Simulation summary

1. face-centered cubic Ti: EAM (force field) isotropic shear modulus μ (Hill approximation) 34.19 GPa, polycrystalline Young's modulus (Hill) 91.99 GPa, second-order elastic constant C11 120.5 GPa, second-order elastic constant C12 88.34 GPa, second-order elastic constant C44 56.32 GPa, polycrystalline Poisson's ratio ν (Hill average) 0.345 [lab value: Ti (P63/mmc): shear modulus 45 GPa (polycrystal, 298 K, commercial purity, grade 1, typical, torsion), Poisson's ratio 0.31 (polycrystal, 298 K); Ti (alpha, P63/mmc): Young's modulus 105 GPa (polycrystal)]
2. hexagonal GaN: DFT (PBEsol) isotropic shear modulus μ (Hill approximation) 108.2 GPa, polycrystalline Young's modulus (Hill) 272.4 GPa, second-order elastic constant C11 346.1 GPa, second-order elastic constant C12 127.3 GPa, second-order elastic constant C13 91.62 GPa [lab value: shear modulus 121 GPa (hexagonal, Voigt average of measured single-crystal stiffnesses), Young's modulus 308 GPa (single crystal), C11 374 GPa (wurtzite), C12 145 GPa (298 K), C13 106 GPa (wurtzite)]
3. CoCuAl3 (space group P3m1): EAM (force field) isotropic shear modulus μ (Hill approximation) 15.87 GPa, polycrystalline Young's modulus (Hill) 44.95 GPa, second-order elastic constant C11 113.4 GPa, second-order elastic constant C12 97.06 GPa, second-order elastic constant C13 64.76 GPa, second-order elastic constant C33 127.8 GPa
4. BaTiF6 (space group R-3m): PET-OMAD-S (machine-learned potential) isotropic shear modulus μ (Hill approximation) 23.95 GPa, polycrystalline Young's modulus (Hill) 62.54 GPa, second-order elastic constant C11 92.36 GPa, second-order elastic constant C12 40.36 GPa, second-order elastic constant C13 26.68 GPa, second-order elastic constant C33 110.2 GPa
5. cristobalite-type BPO4 (space group I-4), +1.5% (001) biaxial strain: DFT (PBEsol) isotropic shear modulus μ (Hill approximation) 58.45 GPa, polycrystalline Young's modulus (Hill) 128.5 GPa, second-order elastic constant C11 144.5 GPa, second-order elastic constant C12 -41.46 GPa, second-order elastic constant C13 39.13 GPa
6. tetragonal Ti2HfCN2 (space group I4/mmm): MACE-MPA-0 (machine-learned potential) isotropic shear modulus μ (Hill approximation) 181.4 GPa, polycrystalline Young's modulus (Hill) 444.8 GPa, second-order elastic constant C11 512.1 GPa, second-order elastic constant C12 170.3 GPa, second-order elastic constant C13 122.3 GPa, second-order elastic constant C33 578.1 GPa
7. trigonal BaGaGeH (space group P3m1): DFT (PBEsol) isotropic shear modulus μ (Hill approximation) 38.69 GPa, polycrystalline Young's modulus (Hill) 91.84 GPa, second-order elastic constant C11 122.7 GPa, second-order elastic constant C12 23.60 GPa, second-order elastic constant C13 26.13 GPa
8. trigonal ScInGaN3 (space group P3m1): PET-OMAD-S (machine-learned potential) isotropic shear modulus μ (Hill approximation) 93.31 GPa, polycrystalline Young's modulus (Hill) 241.3 GPa, second-order elastic constant C11 342.4 GPa, second-order elastic constant C12 149.9 GPa, second-order elastic constant C13 97.65 GPa, second-order elastic constant C33 372.4 GPa
9. 2H-ZnS, +0.5% [0001] uniaxial strain: DFT (PBEsol) isotropic shear modulus μ (Hill approximation) 33.98 GPa, polycrystalline Young's modulus (Hill) 89.09 GPa, second-order elastic constant C11 126.5 GPa, second-order elastic constant C12 59.94 GPa, second-order elastic constant C13 45.92 GPa [lab value: unstrained ZnS (P63mc): shear modulus 33.3 GPa (single crystal), Young's modulus 87.3 GPa (single crystal), C11 131.2 GPa, C13 46 GPa (single crystal, ultrasonic); unstrained ZnS (wurtzite (2H), P63mc): C12 60 GPa (single crystal, 298 K)]
10. B2 ScAg (space group Pm-3m): PET-MAD-S 1.6 (machine-learned potential) isotropic shear modulus μ (Hill approximation) 35.87 GPa, polycrystalline Young's modulus (Hill) 93.26 GPa, second-order elastic constant C11 107.8 GPa, second-order elastic constant C12 62.75 GPa, second-order elastic constant C44 49.00 GPa, polycrystalline Poisson's ratio ν (Hill average) 0.300
11. Cd2HgS3 (space group Imm2): PET-OMAD-S (machine-learned potential) isotropic shear modulus μ (Hill approximation) 16.03 GPa, polycrystalline Young's modulus (Hill) 44.13 GPa, polycrystalline Poisson's ratio ν (Hill average) 0.377, longitudinal wave velocity of the polycrystalline aggregate 3.739 km s⁻¹, transverse sound velocity v_t of the polycrystalline aggregate 1.663 km s⁻¹, θ_D from the mean sound velocity 191.3 K
12. B3 AlP: DFT (PBEsol) isotropic shear modulus μ (Hill approximation) 45.99 GPa, polycrystalline Young's modulus (Hill) 117.3 GPa, second-order elastic constant C11 128.3 GPa, second-order elastic constant C12 66.16 GPa, second-order elastic constant C44 59.80 GPa, polycrystalline Poisson's ratio ν (Hill average) 0.275